Calculated properties

Formula & Symmetry & Case & Theory & Result & lab value \\
\hline
NiZnGe & Pmmm & - & r²SCAN & atomic volume 14.8 Å³ per atom & - \\
AlGa₂NO₇ & Cm & - & r²SCAN & ρ_calc 4.009 g/cm3; average nearest-neighbour interatomic distance 1.614 Å; lattice parameter a 6.441 Å; b-axis length 7.828 Å; unit-cell parameter c 4.987 Å; β (conventional cell) 105.6 ° & - \\
cubic ZrC & - & (110) biaxial strain, ε = +3% & GGA-PBEsol & atomic volume 13.3 Å³ per atom & unstrained ZrC (Fm-3m): volume 12.98 Å³/atom (298 K, diffraction) \\
HfZrNiS₄ & Cm & - & MACE-MPA-0+D3(BJ) (machine-learned potential) & G_Hill 44.46 GPa; VRH Young's modulus 114.8 GPa; highest Gamma-point phonon wavenumber of the calculated cell 385.9 1/cm; enthalpy of mixing ΔH_mix from the Cm end members Zr₂NiS₄ and Hf₂NiS₄ -0.160 meV atom⁻¹; VRH Poisson's ratio 0.291; longitudinal sound speed in the polycrystalline material 5.074 km s⁻¹ & - \\